First-principles data

NaInSe₂ (space group #166) was studied in MACE-MPA-0 (machine-learned potential), where its V/N equals 24.7 Å³/atom. Experimentally, it has a volume of 23.79 Å³/atom (diffraction).
TiVO4 (space group Pc) was studied in SevenNet-0 (machine-learned potential), where its V/N equals 10.6 Å³/atom.